LDA gives InPd₂Au in #123 (remark: without LO-TO splitting) a highest phonon wavenumber at q = 0 (without LO–TO splitting) of 201 cm^-1.
PBEsol predicts that RbKNa4H6 in C2/m has a bulk modulus B0 of 18 GPa.
PBEsol gives Pd2Ag3 in R-3m a lowest zone-center optical phonon frequency (negative if imaginary) of 49.59 cm^-1.
DD-r2SCANH gives Sr₂Ca₂SbBiO in #107 (-1% uniaxial strain parallel to [001]) a calculated lowest direct bandgap of 1.877 eV.
r2SCAN+D4 predicts that Cd₂ZnMgTe₄ in #6 has a directional harmonic mean hole mass ⟨1/mh*⟩⁻¹ of 0.340 m0, a frequency of the highest optical mode at Γ in the computed cell of 262.1 cm^-1 and a formation energy referenced to the Pmc21 phases of MgCdTe₂ and ZnCdTe₂ of 5.574 meV/atom.
PET-OMAD-S (machine-learned potential) gives CdCaCs₂P₂ in #115 (remark: without LO-TO splitting) a highest phonon wavenumber at q = 0 (without LO–TO splitting) of 284 cm^-1.
LDA predicts that Zr2Sn in I4/mcm has a lowest zone-center optical phonon frequency (negative if imaginary) of 74.73 cm^-1.
PET-MAD-S 1.6 (machine-learned potential) predicts that hexagonal WC (biaxially strained by +1.5% in the (112̄0) plane) has an E_strained − E_unstrained of 10.70 meV/atom and a mean in-plane stress (negative in compression) of 10.88 GPa.
BLYP predicts that SiGeN₂O in #4 (remark: doubtful: it includes the strain energy of another functional's geometry) has a ΔHf of -1.0 eV per atom.
MS-B86bl gives Ir₂Si in #225 an atomic volume of 15 Å3/atom.
MACE-MPA-0 (machine-learned potential) predicts that PtPd₂Cs₂Se₄ in #69 (biaxially strained by +1.5% in the (010) plane) has an atomic volume of 31 Å3/atom.
HSE06 predicts that chalcopyrite GaCuS₂ in #122 has an atomic volume of 19 Å3/atom. Experimentally, GaCuS2 (I-42d) has a volume of 18.75 Å³/atom (diffraction).
HSE06 predicts that Sn₂ScLiO₆ in #146 (-1.2% uniaxial strain parallel to [0001]) has a calculated lowest direct bandgap of 4.618 eV, an E_strained − E_unstrained of 1.027 meV/atom and a stress along the uniaxial loading direction (positive for tension) of -2.408 GPa.
r2SCAN gives Pt2AgCu3 in P4/mmm a ΔHf of -0.1 eV per atom.
PBEsol gives Ga3AlP2Sb2 in R3m (on the lattice of Ga3AlAs2Sb2) (remark: without LO-TO splitting) a highest phonon wavenumber at q = 0 (without LO–TO splitting) of 400 cm^-1.
PBEsol predicts that YCsSe₂ in #164 has a total (electronic + ionic) dielectric constant of 13.